At the HSEsol level, Sr8CoIrAu2 [I4/mmm] (remark: doubtful) shows a volume of 35.5 Å³ per atom.
According to r2SCAN+SOC, In4B2As3Sb3 [P3m1, no. 156] has a volume of 26.7 Å³ per atom.
According to r2SCAN+SOC, Zr4Si2CN [P-3m1, no. 164] has a volume of 15.8 Å³ per atom.
According to DFT (PBEsol), Rb2CdZnF6 [Fm-3m, no. 225] has a volume of 15.4 Å³ per atom.
At the PET-MAD-S 1.6 (machine-learned potential) level, Sr2Lu2Cu2Se3S3 [Cm] (-1.5% uniaxial strain along [010]) shows a volume of 22.2 Å³ per atom.
At the HISS level, Ta2Nb2Pt [Cm] shows a volume of 17.2 Å³ per atom.
According to MACE-MPA-0 (machine-learned potential), sodium bismuth disulfide [R-3m, no. 166] has a volume of 24.5 Å³ per atom.
According to HSE06 hybrid DFT, CuGaSnSe4 [I-4, no. 82] has a volume of 25.4 Å³ per atom.
According to HSE06 hybrid DFT, zinc silicon diarsenide [R3m, no. 160] (external pressure of 6 GPa) has a volume of 20.4 Å³ per atom.
According to PET-OMAD-S (machine-learned potential), trinickel silicide [Pm-3m, no. 221] has a volume of 10.4 Å³ per atom.
According to SevenNet-0 (machine-learned potential), Sr3Ga2O6 [I4/mmm] has a volume of 14.1 Å³ per atom.
At the PET-OMat-S (machine-learned potential) level, Hg2GeSiAs4 [I-4, no. 82] (+2% [001] uniaxial strain) shows a volume of 26.0 Å³ per atom.
According to CHGNet 0.3.0 (machine-learned potential), SrZn2O3 [Cmmm, no. 65] has a volume of 14.4 Å³ per atom.
At the MACE-MPA-0 (machine-learned potential) level, Hf2N2Te [Immm, no. 71] shows a volume of 18.9 Å³ per atom.
At the PET-OMat-S (machine-learned potential) level, Hg2PbGeP4 [I-4, no. 82] shows a volume of 25.5 Å³ per atom.
According to DFT (PBEsol), molybdenum sesquioxide [R-3c, no. 167] (+1.5% [11-20] uniaxial strain) has a volume of 10.4 Å³ per atom.
According to rev-vdW-DF2, Zr3MoC2N2 [P-6m2, no. 187] has a volume of 11.7 Å³ per atom.
At the HISS+SOC level, TlCdRhCl6 [P312, no. 149] shows a volume of 28.8 Å³ per atom.
At the r2SCAN meta-GGA level, Ir2PdCd3 [Cmmm, no. 65] shows a volume of 16.6 Å³ per atom.
At the vdW-DF3-opt1 level, Ta2NbNi [P4/mmm] shows a volume of 15.9 Å³ per atom.
According to DFT-LDA, Ga3AlN4 [P3m1] (+2.4% biaxial strain in the (0001) plane) has a volume of 11.3 Å³ per atom.
At the DFT (PBEsol) level, AgMnAlTe3 [P1, no. 1] shows a volume of 29.6 Å³ per atom.
At the rVV10 level, HfZrS2Se2 [Cm, no. 8] (+1% [010] uniaxial strain) shows a volume of 24.5 Å³ per atom.
At the HSE06+D3(BJ) level, plumbic chloride [C2/c, no. 15] (external pressure of 1.5 GPa) shows a volume of 26.8 Å³ per atom. Experiment gives PbCl4 (C2/c) at ambient pressure a volume of 30.40 Å³/atom (150 K, diffraction).
According to DFT (PBEsol), LaPtNAs [P4/nmm, no. 129] has a volume of 17.7 Å³ per atom.
According to DFT-LDA, Cu2CdSiS2Te2 [C2, no. 5] (-2% [001] uniaxial strain) has a volume of 22.2 Å³ per atom.
According to HSE06 hybrid DFT, LaYO2 [R-3m, no. 166] has a volume of 20.8 Å³ per atom.
According to DFT (PBEsol), IrPt [P4/nmm, no. 129] has a volume of 14.6 Å³ per atom.
According to HSE06 hybrid DFT, Ba2ScVO6 [Fm-3m] has a volume of 12.9 Å³ per atom.
At the TM level, TaMoSiC3 [P3m1, no. 156] shows a volume of 12.3 Å³ per atom.
According to r2SCAN meta-GGA, Li2InAlSeS3 [P1, no. 1] (biaxially strained by -0.8% in the (001) plane) has a volume of 21.9 Å³ per atom.
According to PBEsol+D3(BJ), Cs2TeBr3Cl3 [Cm, no. 8] has a volume of 29.9 Å³ per atom.